DFT results

laitakarite (Bi4Se3); r²SCAN+D3(BJ)-ATM; volume 30.8 Å³/atom [expt.: volume = 30.08 Å³/atom (diffraction)]
alpha-magnesium chloride in R-3m, No. 166; optB88-vdW; shear modulus (Hill average) 13.46 GPa; Young's modulus (Hill average) 34.19 GPa; elastic constant C11 69.78 GPa; elastic constant C12 16.97 GPa; elastic constant C13 9.99 GPa